Calculated properties

MgSnP2 (P-4m2)
functional: DD-RSH-CAM with spin-orbit coupling
calculated band gap: 1.49 eV

ZnAlSiAsTe3 (Cm)
functional: HSE06 hybrid DFT
calculated band gap: 0.50 eV

Ge2Te3 (P1)
functional: HSE06 hybrid DFT
calculated band gap: 1.65 eV

thorium osmium phosphide ThOs2P2 (Pnma, No. 62)
functional: HSE06 hybrid DFT
calculated band gap: 0.62 eV

CdGaAlSiAs4 (P222_1, No. 17)
functional: r2SCANh
calculated band gap: 1.23 eV

magnesium metagermanate ilmenite
functional: HSE06 hybrid DFT
calculated band gap: 6.00 eV
experiment: MgGeO3 (Pbca): optical gap = 5.68 eV (polycrystal, 295 K, diffuse reflectance)

K11In(PO4)4 (P1, No. 1)
functional: HSE06 hybrid DFT
calculated band gap: 4.73 eV

intermetallic Rh3Ir2Al5 (R-3m, No. 166)
functional: r2SCAN meta-GGA
calculated band gap: 0.00 eV

Pt3WO6 (R-3)
functional: r2SCAN meta-GGA
calculated band gap: 0.00 eV

potassium lithium tin telluride KLiSn2Te3 (P4/nmm, No. 129)
functional: r2SCANh
calculated band gap: 0.50 eV

Tl2CuCdScTe4 (R3m, No. 160)
functional: HSE06 hybrid DFT
calculated band gap: 0.98 eV

SiBO2N (Ima2, No. 46)
functional: GW (G₀W₀@r2SCAN)
calculated band gap: 7.41 eV

HgZn2Be7Te10 (C2)
functional: HSE06 hybrid DFT
calculated band gap: 2.40 eV

monoclinic Dy2O3 (C2/m)
functional: HSE06 hybrid DFT
remark: 4f levels left out
calculated band gap: 5.56 eV
experiment: Dy2O3 (Ia-3): band gap = 5.0 eV

sodium holmium sulfide NaHoS2 (R-3m, No. 166)
functional: HSE06 hybrid DFT
remark: 4f levels left out
calculated band gap: 3.17 eV

yttrium titanium ruthenium oxide YTiRuO6 (Pmn2_1, No. 31)
functional: HSE06 hybrid DFT
calculated band gap: 1.71 eV

CdO (Fm-3m)
functional: r2SCAN+rVV10
calculated band gap: 0.08 eV
experiment: optical gap = 2.29 eV (polycrystal, direct, Burstein-shifted, electron concentration 0.9 to 1.6e20 cm-3, photocurrent quantum yield spectra)

Ta3Ru2 (R-3m)
functional: r2SCAN meta-GGA
calculated band gap: 0.00 eV

perovskite LuGaO3 (Pnma)
functional: HSE06 hybrid DFT
calculated band gap: 5.74 eV

GaAlH4S2BrCl5 (P1, No. 1)
functional: r2SCAN+rVV10
calculated band gap: 4.57 eV

HfNbO3N (P21)
functional: HSE06 hybrid DFT
calculated band gap: 3.80 eV

ScAlCTe (Pna2_1, No. 33)
functional: r2SCAN meta-GGA
calculated band gap: 1.66 eV

NbSbF10 (P-1)
functional: HSE06 hybrid DFT
calculated band gap: 6.97 eV

Bi2Hg4TaO4F4 (P-1, No. 2)
functional: r2SCAN+rVV10
calculated band gap: 0.00 eV

CaPo (calcium polonide) (P6_3/mmc, No. 194)
functional: r2SCAN+rVV10
calculated band gap: 1.77 eV

Ca4LaBiTa2O12 (R3, No. 146)
functional: HSE06 hybrid DFT
calculated band gap: 4.35 eV

BiAsO3 (Cc)
functional: HSEsol
calculated band gap: 3.56 eV

Sr2RuC18H18Br4Cl2 (P-1, No. 2)
functional: HSE06 hybrid DFT
calculated band gap: 2.41 eV

KSrBiTeO6 (P-1, No. 2)
functional: DD-r2SCANH with spin-orbit coupling
calculated band gap: 2.88 eV

GeSi3S8 (P-4)
functional: HSE06 hybrid DFT
calculated band gap: 3.78 eV

InGaSe2S (Cmc21)
functional: HSE06 hybrid DFT
calculated band gap: 1.76 eV

pyrite-type zinc diselenide (Pa-3, No. 205)
functional: HSE06 hybrid DFT
calculated band gap: 1.66 eV